{"compound": "TaW7", "space_group": "P2/m", "method": "DFT-PBEsol", "lattice constant a [Å]": 2.743, "lattice constant b [Å]": 8.954, "lattice constant c [Å]": 5.248, "density [g/cm³]": 19.21, "mean distance to the nearest neighbour [Å]": 2.726, "β of the conventional cell [°]": 100.1}
{"compound": "Cd2 Mg1 O4 Zn1", "space_group": "P3m1", "system": "under biaxial strain of -3% in the (0001) plane", "method": "DFT-PBEsol", "lattice constant a [Å]": 3.294, "lattice constant c [Å]": 11.53, "density [g/cm³]": 5.801, "mean distance to the nearest neighbour [Å]": 2.030, "shortest distance from O to its first shell of neighbours [Å]": 1.930, "longest distance from O to its first shell of neighbours [Å]": 2.186}
{"compound": "CuPt", "space_group": "P4/mmm", "observed": "CuPt (hongshiite, R-3m): density = 15.75 g/cm³", "method": "DFT-PBE", "lattice constant a [Å]": 2.770, "lattice constant c [Å]": 3.632, "density [g/cm³]": 15.41, "mean distance to the nearest neighbour [Å]": 2.671, "shortest distance from Pt to its first shell of neighbours [Å]": 2.671, "longest distance from Pt to its first shell of neighbours [Å]": 2.770}
{"compound": "γ-TaNO", "observed": "a = 12.931, b = 3.874, c = 6.698 Å (powder X-ray diffraction, on the paper's own axes)", "method": "DFT-PBE", "lattice constant a [Å]": 13.17, "lattice constant b [Å]": 3.891, "lattice constant c [Å]": 6.759, "density [g/cm³]": 8.491, "mean distance to the nearest neighbour [Å]": 1.958, "β of the conventional cell [°]": 107.6}
{"compound": "Cr1 F7 Sn1 Tl1", "space_group": "Cmcm", "method": "PBE+U", "lattice constant a [Å]": 6.587, "lattice constant b [Å]": 11.69, "lattice constant c [Å]": 8.236}
{"compound": "C5 Si4 Sn1", "space_group": "I-4m2", "system": "at p = 5 GPa", "method": "DFT-PBEsol", "lattice constant a [Å]": 3.144, "lattice constant c [Å]": 22.36, "density [g/cm³]": 4.372, "mean distance to the nearest neighbour [Å]": 1.907, "shortest distance from Si to its first shell of neighbours [Å]": 1.874, "longest distance from Si to its first shell of neighbours [Å]": 1.896}
{"compound": "LaB6 (lanthanum hexaboride)", "space_group": "Pm-3m", "system": "at p = 10 GPa", "observed": "LaB6 (CaB6 type, Pm-3m): a = 4.157 Å (single crystal, 298 K, Al-flux grown, X-ray diffraction); LaB6 (Pm-3m) at ambient pressure: density = 4.711 g/cm³ (X-ray density, nominal MB6, X-ray lattice constants)", "method": "DFT-PBEsol", "lattice constant a [Å]": 4.062, "density [g/cm³]": 5.049, "mean distance to the nearest neighbour [Å]": 1.812, "shortest distance from La to its first shell of neighbours [Å]": 2.984, "longest distance from La to its first shell of neighbours [Å]": 2.984, "change in volume [%]": -4.922}
{"compound": "Al1 N3 Sc2", "space_group": "Immm", "method": "DFT-PBEsol", "lattice constant a [Å]": 3.061, "lattice constant b [Å]": 4.419, "lattice constant c [Å]": 9.157, "density [g/cm³]": 4.261, "mean distance to the nearest neighbour [Å]": 2.126, "shortest distance from Sc to its first shell of neighbours [Å]": 2.160}
{"compound": "Ag1 Au1 Zn2", "space_group": "Fm-3m", "observed": "a = 6.294 Å (L2_1 Cu2MnAl type, slow cooled to room temperature)", "method": "DFT-PBEsol", "lattice constant a [Å]": 6.241, "density [g/cm³]": 11.90, "mean distance to the nearest neighbour [Å]": 2.703}
{"compound": "Al1 C1 Ta1 Ti1", "space_group": "P-3m1", "system": "under biaxial strain of -1.5% in the (0001) plane", "method": "DFT-PBEsol", "lattice constant a [Å]": 3.012, "lattice constant c [Å]": 13.88, "density [g/cm³]": 8.154, "mean distance to the nearest neighbour [Å]": 2.301, "shortest distance from Ta to its first shell of neighbours [Å]": 2.150, "longest distance from Ta to its first shell of neighbours [Å]": 2.150}
{"compound": "stannite Cu2CdSnSe4", "space_group": "I-42m", "system": "+0.5% biaxial strain in the (001) plane", "observed": "unstrained Cu2CdSnSe4 (stannite, I-42m): density = 5.778 g/cm³ (300 K, X-ray); unstrained Cu2CdSnSe4 (tetragonal, I-42m): a = 5.826 Å", "method": "DFT-PBEsol", "lattice constant a [Å]": 5.831, "lattice constant c [Å]": 11.31, "density [g/cm³]": 5.819, "mean distance to the nearest neighbour [Å]": 2.450, "shortest distance from Sn to its first shell of neighbours [Å]": 2.590, "longest distance from Sn to its first shell of neighbours [Å]": 2.590}
{"compound": "S2 Se2 Ta1 W1", "space_group": "P3m1", "system": "at p = 1.5 GPa", "method": "PBE+D3(BJ)", "lattice constant a [Å]": 3.274, "lattice constant c [Å]": 12.17, "density [g/cm³]": 8.627, "mean distance to the nearest neighbour [Å]": 2.473, "mean distance from the W site to its 6 nearest neighbours [Å]": 2.480}
{"compound": "C4 Sc1 Ti3", "space_group": "Cmmm", "system": "under biaxial strain of +3% in the (010) plane", "method": "DFT-PBEsol", "lattice constant a [Å]": 6.372, "lattice constant b [Å]": 8.619, "lattice constant c [Å]": 3.176, "density [g/cm³]": 4.505, "mean distance to the nearest neighbour [Å]": 2.144, "shortest distance from Sc to its first shell of neighbours [Å]": 2.202}
{"compound": "Cs2NaBiI6", "space_group": "Fm-3m", "method": "DFT-r2SCAN", "lattice constant a [Å]": 12.36, "density [g/cm³]": 4.430, "mean distance to the nearest neighbour [Å]": 3.331, "shortest distance from Bi to its first shell of neighbours [Å]": 3.064, "longest distance from Bi to its first shell of neighbours [Å]": 3.064}
{"compound": "orthorhombic TiNiSi", "space_group": "Pnma", "system": "-1.5% biaxial strain in the (001) plane", "observed": "TiNiSi (Pnma): a = 6.148, b = 3.67, c = 7.017 Å (diffraction, on the paper's own axes)", "method": "DFT-PBEsol", "lattice constant a [Å]": 6.001, "lattice constant b [Å]": 3.572, "lattice constant c [Å]": 7.027, "density [g/cm³]": 5.937, "mean distance to the nearest neighbour [Å]": 2.360, "shortest distance from Si to its first shell of neighbours [Å]": 2.274}
{"compound": "Co2 Rh2 Ru1", "space_group": "I4/mmm", "method": "DFT-PBEsol", "lattice constant a [Å]": 2.635, "lattice constant c [Å]": 17.76, "density [g/cm³]": 11.44, "mean distance to the nearest neighbour [Å]": 2.526}
{"compound": "GeSiO4", "space_group": "C2", "system": "+1.6% biaxial strain in the (001) plane", "method": "DFT-PBEsol", "lattice constant a [Å]": 5.065, "lattice constant b [Å]": 9.056, "lattice constant c [Å]": 8.429, "density [g/cm³]": 2.830, "mean distance to the nearest neighbour [Å]": 1.650, "shortest distance from Ge to its first shell of neighbours [Å]": 1.726}
{"compound": "O2 Sn1 Zn1", "space_group": "Pm", "system": "at p = 16 GPa", "method": "r²SCAN+D3(BJ)", "lattice constant a [Å]": 4.513, "lattice constant b [Å]": 3.097, "lattice constant c [Å]": 10.66, "density [g/cm³]": 7.265, "mean distance to the nearest neighbour [Å]": 2.017, "shortest distance from Zn to its first shell of neighbours [Å]": 1.966}
{"compound": "La1 Mn1 Si2", "space_group": "Cmcm", "system": "under biaxial strain of +2% in the (010) plane", "observed": "La1 Mn1 Si2 (Cmcm): a = 4.191, b = 17.68, c = 4.073 Å (293 K, diffraction, on the paper's own axes)", "method": "DFT-PBEsol", "lattice constant a [Å]": 4.189, "lattice constant b [Å]": 17.25, "lattice constant c [Å]": 4.072, "density [g/cm³]": 5.645, "mean distance to the nearest neighbour [Å]": 2.563, "shortest distance from Mn to its first shell of neighbours [Å]": 2.358}
{"compound": "diamond (carbon)", "system": "under biaxial strain of -1.5% in the (111) plane", "observed": "unstrained C (diamond, Fd-3m): a = 3.57 Å (experimental reference value), density = 3.51 g/cm³ (type IIa)", "method": "DFT-PBE", "lattice constant a [Å]": 3.540, "density [g/cm³]": 3.598, "mean distance to the nearest neighbour [Å]": 1.528, "shortest distance from C to its first shell of neighbours [Å]": 1.528, "longest distance from C to its first shell of neighbours [Å]": 1.548, "strain normal to the (111) plane [%]": 0.164}
{"compound": "kesterite Ag2ZnGeS4", "observed": "Ag2ZnGeS4 (tetragonal): density = 4.6799 g/cm³ (calculated from X-ray lattice parameters)", "method": "DFT-PBEsol", "lattice constant a [Å]": 5.642, "lattice constant c [Å]": 10.51, "density [g/cm³]": 4.784, "mean distance to the nearest neighbour [Å]": 2.321}
{"compound": "As8 Eu1 La3 Pt5", "space_group": "Amm2", "method": "PBE+U", "lattice constant a [Å]": 6.109, "lattice constant b [Å]": 6.468, "lattice constant c [Å]": 19.02}
{"compound": "Fe6 Si1 Zn1", "space_group": "P2/m", "method": "DFT-PBE", "lattice constant a [Å]": 2.518, "lattice constant b [Å]": 7.744, "lattice constant c [Å]": 4.971, "density [g/cm³]": 7.543, "mean distance to the nearest neighbour [Å]": 2.439, "β of the conventional cell [°]": 103.3}
{"compound": "Be3ZnO4", "space_group": "Amm2", "method": "DFT-PBE", "lattice constant a [Å]": 2.797, "lattice constant b [Å]": 6.785, "lattice constant c [Å]": 7.260, "density [g/cm³]": 3.770, "mean distance to the nearest neighbour [Å]": 1.668}